Simulation summary

At the DFT (PBE) level, hexagonal erbium nickel arsenide Er₂Ni₁₂As₇ (P6̄, No. 174) shows a lattice parameter along the a axis of 9.335 Å and a unit-cell edge length c of 3.820 Å. In experiments on it, a = 9.351, c = 3.798 Å (diffraction).

At the PET-OMat-S (machine-learned potential) level, monoclinic intermetallic In₂PtBi₂ (C2/c, No. 15) shows a bulk elastic modulus of 54 GPa.